First-principles data

PBE+D2 gives Sr3Fe2O5Br2 in I4/mmm an average DOS within approximately ±0.4 eV of the Fermi level of 0.313 states/eV per atom, a spin polarisation near the Fermi level of -26.09 % and a largest single-site spin moment (m_max) of 3.088 μ_B. In experiments on it, the ordered moment is 4.07 μB (for Fe, at 2 K, by neutron diffraction, on a powder).

PBEsol gives orthorhombic SZO in Pnma, no. 62 (-3% uniaxial strain parallel to [010]) an E_strained − E_unstrained of 9.858 meV per atom and a uniaxial stress (tension positive) of -7.759 GPa.

PBE+U gives MnWO3F2 in Cmcm, no. 63 a mean atomic volume of 14.1 Å3/atom.

GLLB-SC predicts that cubic SrSnO3 in Pm-3m (remark: doubtful) has a hole effective mass (harmonic mean over directions) of 1.388 m_0.

MACE-MPA-0 (machine-learned potential) predicts that HgSn2ZnSe4 in P4/nmm (remark: doubtful: it includes the strain energy of another functional's geometry) has a ΔEf of -0.16 eV atom⁻¹.

PBE+D4 gives BiSbTe3 in R3m, no. 160 (-0.75% uniaxial strain parallel to [1-100]) a mean atomic volume of 32.9 Å3/atom.

PET-MAD-S 1.6 (machine-learned potential) predicts that WRe in P3m1, no. 156 (pressure: 16 GPa) has a mean atomic volume of 14.7 Å3/atom.

r2SCAN gives SnGeSi2O8 in Immm a ΔEf of -2.29 eV atom⁻¹.